Crystal; Symmetry; Case; Theory; Remark; Calculated band gap [eV]; measured
Ti2Nb2VN5; P3m1; -; DFT (LDA); -; 0.00; -
alpha-PbO2-type germanium dioxide; Pbcn, no. 60; shear strain of +4.5% between the [010] and [100] directions; hybrid DFT (HSE06); -; 4.00; unstrained GeO2 (rutile, P42/mnm): band gap = 4.68 eV (10 K, optical absorption)
rhombohedral lanthanum ferrite; -; -; hybrid DFT (HSE06); doubtful; 1.93; -
Hf3Ge3N8; R-3m, no. 166; -; DFT (PBEsol); -; 1.32; -